Simulation summary

We ran hybrid DFT (HSE06) on P on the N site (site 1 of 8) in monoclinic ordered In0.125Ga0.625Al0.25N in #8 (1/16 substitution) and found that its calculated widest gap in the density of states around EF is 2.261 eV and its calculated HOMO-LUMO energy gap ΔEHL is 2.261 eV.
We ran r²SCAN0 on I substituting for Br (1-fold site) in Rb2TeBr6 in I4/m (1 in 24) and found that its calculated widest gap in the density of states around EF is 3.476 eV and its calculated HOMO-LUMO energy gap ΔEHL is 3.476 eV. Experimentally, undoped Rb2TeBr6 (Fm-3m) has an optical gap of 2.07 eV (powder, UV-visible absorption edge).
When tetragonal ordered Mg0.25Cd0.5Hg0.25Se in #121 is calculated with hybrid DFT (HSE06), the calculated widest gap in the density of states around EF is 1.579 eV and the calculated HOMO-LUMO energy gap ΔEHL is 1.579 eV.
We ran hybrid DFT (HSE06) on a neutral O vacancy defect (next to 2 Ge and 1 Hf) in monoclinic Hf2TiGeO8 in #10 (simulation box of 24 atoms) and found that its calculated widest gap in the density of states around EF is 1.760 eV and its calculated HOMO-LUMO energy gap ΔEHL is 1.181 eV.
When Re on the Ti site in tetragonal SrTiO3 (1/8 substitution) is calculated with hybrid DFT (HSE06) (remark: doubtful), the calculated widest gap in the density of states around EF is 1.434 eV. In experiments on undoped SrTiO3 (perovskite, I4/mcm), the band gap is 3.26 eV (single crystal, 3 K, optical absorption).
We ran hybrid DFT (HSE06) on trigonal ordered Ga0.5Al0.5P0.5Sb0.5 in #156 and found that its calculated widest gap in the density of states around EF is 0.216 eV and its calculated HOMO-LUMO energy gap ΔEHL is 0.216 eV.
We ran HSE06+D3(BJ) on neutral antisite Cu on the C sublattice (site 1 of 3) in triclinic CuN3C3H4Cl in #2 (simulation box of 24 atoms) and found that its calculated widest gap in the density of states around EF is 1.670 eV, its calculated HOMO-LUMO energy gap ΔEHL is 1.463 eV, its total magnetization of the cell is 1 Bohr magnetons and its highest spin moment of any atom is 0.487 Bohr magnetons.
We ran M08-HX on a neutral Ag interstitial in rhombohedral LiCa2AgCl6 in #146 (simulation box of 30 atoms) and found that its calculated widest gap in the density of states around EF is 4.706 eV and its calculated HOMO-LUMO energy gap ΔEHL is 0.000 eV.
When orthorhombic AgNCO in #63 is calculated with vdW-DF (remark: doubtful: it relaxed to a cell whose proportions differ from the given one's by over 8%), the calculated widest gap in the density of states around EF is 2.151 eV and the calculated HOMO-LUMO energy gap ΔEHL is 2.151 eV. Measurements on it find an optical gap of 4.0 eV (optical).
We ran HSE06+D3(BJ) on a neutral Se vacancy (site 5 of 9) in Ta2Sn3SSe9 in P1 (30-atom cell) and found that its calculated widest gap in the density of states around EF is 0.617 eV and its calculated HOMO-LUMO energy gap ΔEHL is 0.000 eV.
We ran HISS on monoclinic TiIn7As5Sb3 in #8 (mid pair) and found that its calculated widest gap in the density of states around EF is 0.856 eV, its calculated HOMO-LUMO energy gap ΔEHL is 0.856 eV, its total magnetization of the cell is 2 Bohr magnetons and its highest spin moment of any atom is 0.946 Bohr magnetons.
When cubic Sr15TaO16 in #229 is calculated with DFT (r2SCAN), the calculated widest gap in the density of states around EF is 3.504 eV and the calculated HOMO-LUMO energy gap ΔEHL is 0.000 eV.
When In substituting for Mg (site 2 of 3) in MgZnO2 in P3m1 (1 in 9) is calculated with DFT (PBEsol) (remark: doubtful), the calculated widest gap in the density of states around EF is 1.004 eV. Measurements on Mg0.5Zn0.5O (alloy) find a band gap of 4.5 eV (film).
We ran hybrid DFT (HSE06) on orthorhombic ordered CdS0.875Se0.125 in #25 and found that its calculated widest gap in the density of states around EF is 1.940 eV and its calculated HOMO-LUMO energy gap ΔEHL is 1.940 eV.
When Cd substituting for Ca in SrCaPI in R3m (1 in 7) is calculated with DD-RSH-CAM, the calculated widest gap in the density of states around EF is 2.707 eV and the calculated HOMO-LUMO energy gap ΔEHL is 2.707 eV.
When Ta on the Ba site in cubic BaSnO3 in #221 (1/7 substitution) is calculated with r²SCAN+D3(BJ), the calculated widest gap in the density of states around EF is 1.319 eV and the calculated HOMO-LUMO energy gap ΔEHL is 0.000 eV. Measurements on undoped BaSnO3 (perovskite, Pm-3m) find a band gap of 3.1 eV.